Au2Pb3 intermetallic (space group No. 194) by DFT-PBEsol -> volume 26.3 Å³ per atom
TiIr2 intermetallic (space group No. 62) by DFT-HSE06 -> wavenumber of the lowest-lying optical phonon at the Brillouin zone centre (negative if imaginary) 58.84 cm-1
β-GaSe (space group No. 194), +2% uniaxial strain along [11-20] by HSE06+D3 -> volume 25.4 Å³ per atom; vs measured: unstrained GaSe (P63/mmc): volume = 24.24 Å³/atom (diffraction)
Pt2NiSn (space group P4/mmm) by DFT-HSE06 -> elastic-constant Debye temperature TD 309.3 K
Ru3CuPtNi7 intermetallic (space group No. 47) by AM05 -> electronic density of states near the Fermi level (within about 0.4 eV) 1.698 states/eV per atom
Pd2CuIn intermetallic (space group No. 123) by r²SCAN+rVV10 -> electronic density of states near the Fermi level (within about 0.2 eV) 0.204 states/eV per atom, avg. Fermi velocity vF 6.439 10⁵ m/s
SrTaNiAs2 (space group I-4m2) by MACE-MPA-0 (machine-learned potential) -> volume 21.3 Å³ per atom
Y6FeAs2 (space group P-62m) by DFT-r2SCAN (remark: doubtful) -> mL (most magnetic element) 0.061 Bohr magnetons
Ba2HfGeO6 (space group P4/mmm), +2% uniaxial strain along [100] by MS2 -> strain energy 3.940 meV/atom, uniaxial stress (+ tensile, − compressive) 4.966 GPa
CdTiO3 (cadmium titanium oxide) (space group No. 140) by DD-r²SCANH -> calculated bandgap energy 3.34 eV; vs measured: CdTiO3 (phase not stated): band gap = 2.8 eV
FeMo intermetallic (space group No. 221) by GW (G0W0@PBEsol) -> calculated bandgap energy 0.00 eV
Ta3VO8 (tantalum vanadium oxide) (space group No. 121) by DFT-r2SCAN -> volume 10.4 Å³ per atom
Cu2MoSe4 (copper molybdenum selenide) (space group No. 121), +2.4% shear strain between [100] and [001] by rev-vdW-DF2 -> median optical transition energy 3.024 eV, strain energy 0.473 meV/atom, shear stress σs 0.286 GPa
Ti7Co intermetallic (space group No. 200) by DFT-PBEsol -> electronic density of states near the Fermi level (within about 0.2 eV) 1.770 states/eV per atom
Pb5SnSe4Te2 (space group No. 6) by DFT-r2SCAN -> volume 31.1 Å³ per atom
HfTiGe2O8 (space group No. 12), on the lattice of HfSnGe2O8 by DFT-r2SCAN -> mean nearest-neighbour distance 1.949 Å, mean distance between the titanium site and the 6 closest atoms 1.986 Å
BaAuGa (space group Pnma) by SevenNet-l3i5 (machine-learned potential) (remark: doubtful: it relaxed to a cell whose proportions differ from the given one's by over 8%) -> E_f -0.60 eV atom⁻¹
Cu3In2 (space group Fddd) by SevenNet-l3i5 (machine-learned potential) -> E_f 0.13 eV atom⁻¹
R-Nb2O5, +2.4% uniaxial strain along [001] by DFT (LDA) -> strain energy 5.656 meV/atom, uniaxial stress (+ tensile, − compressive) 5.263 GPa
PbHg2S3 (lead mercury sulfide) (space group No. 156), on the lattice of PbCd2S3 by DFT-HSE06 -> calculated Eg^dir 1.347 eV
MgZn5S3Te3 (space group P3m1), +0.75% uniaxial strain along [11-20] by DFT (LDA) -> harmonic mean of the directional hole effective masses 0.230 mₑ
Fe4Pt3Ni (space group Pmmm) by PET-OMat-S (machine-learned potential) -> Hill-averaged shear modulus GH 86.21 GPa, aggregate Young's modulus Y (VRH) 220.8 GPa, Hill-averaged Poisson ratio 0.281, longitudinal sound speed in the polycrystalline material 4.574 km/s, transverse elastic wave velocity in the polycrystal 2.525 km/s, elastic-constant Debye temperature TD 353.4 K
RbMnPO4 (space group P21) by PBE+U -> magnetic moment per atom 0.00 μB/atom
SrCuMnGe2 (strontium copper manganese germanide) (space group No. 119) by MACE-MPA-0 (machine-learned potential) -> bulk modulus B0 60 GPa
WMoRu5Ir intermetallic (space group No. 5) by DFT-r2SCAN -> density ρ 14.42 g cm⁻³, mean nearest-neighbour distance 2.676 Å, lattice constant a 10.26 Å, unit cell dimension b 9.476 Å, cell parameter along the c axis 6.984 Å, conventional unit cell angle β 96.20 deg
Mg2ScTiIr2Zn2 (space group P-4m2), on the lattice of Mg2TiVIr2Zn2 by DFT-r2SCAN -> second-order elastic constant C33 212.8 GPa, second-order elastic constant C44 103.3 GPa, Hill-averaged Poisson ratio 0.340, longitudinal sound speed in the polycrystalline material 5.271 km/s, transverse elastic wave velocity in the polycrystal 2.594 km/s, elastic-constant Debye temperature TD 354.2 K
ZnCdSi2As4 (space group I-4) by DFT-HSE06 (remark: without LO-TO splitting) -> top zone-centre optical mode 403 cm-1
ZrS2 (zirconium sulfide), atomically thin sheet by DFT (LDA) -> valence band maximum below the vacuum level 6.49 eV
TaCo3 intermetallic (space group No. 139) by DFT-r2SCAN -> electronic density of states near the Fermi level (within about 0.2 eV) 1.008 states/eV per atom, Hill-averaged shear modulus GH 140.6 GPa, aggregate Young's modulus Y (VRH) 359.0 GPa, second-order elastic constant C11 395.2 GPa, second-order elastic constant C12 209.5 GPa, second-order elastic constant C13 198.4 GPa
CsGeTaS5 (space group No. 2), at 2 GPa by DFT-r2SCAN (remark: doubtful) -> harmonic mean of the directional hole effective masses 0.661 mₑ
KAu2P (potassium gold phosphide) (space group No. 122) by DFT-HSE06 (remark: doubtful) -> volume 31.7 Å³ per atom
B2ClBr5 (space group No. 6) by HSE06+D3 -> volume 34.0 Å³ per atom